Simulation summary

We ran MACE-MPA-0 (machine-learned potential) on LiCa2GaO4 [P4/mmm] and found that its volume per atom is 12.4 A^3/atom.
When K2Mg3Ga3 [R3m] (strained +3.38% in shear between [11-20] and [1-100]) is calculated with PET-OMat-S (machine-learned potential), the strain-induced change in total energy is 0.472 meV/atom and the shearing stress is 0.187 GPa.
We ran DFT (PBE) on smithsonite (zinc carbonate) and found that its volume per atom is 9.8 A^3/atom. When ZnCO3 (R-3c) is measured, the volume is 9.39 Å³/atom (diffraction).
When Fe3Pt5 [Pm] is calculated with EAM (force field), the bulk elastic modulus is 219 GPa.
We ran DFT (PBEsol) on MoHf2C3 [P63mc] and found that its volume per atom is 14.3 A^3/atom.
When Lu2Si3O9 [P63/mcm] is calculated with DFT (LDA), the formation energy per atom is -3.43 eV/atom.
We ran HSE06@PBE on an atomically thin sheet of ordered InSe0.75S0.25 (in-plane strain: +2%, biaxial) (remark: doubtful) and found that its electron affinity is 4.57 eV.
We ran DFT (LDA) on Sn2GePb5 [Pmm2] and found that its DOS within ~0.2 eV of EF is 0.217 states/eV per atom.
When ordered Mg0.5Cd0.5Te [P-4m2] is calculated with HSE06@PBE, the computed bandgap is 2.10 eV.
When AgCdInSb2 [Cmc21] is calculated with PBE+SOC, the DOS within ~0.2 eV of EF is 0.359 states/eV per atom.
When PtNi3In4 [R3] is calculated with PET-OMat-S (machine-learned potential), the volume per atom is 16.7 A^3/atom.
When ordered Cd0.5Zn0.5S [P3m1] (P3m1 ordered phase, 25% dissimilar pairs) is calculated with HSE06@PBE, the computed bandgap is 2.38 eV.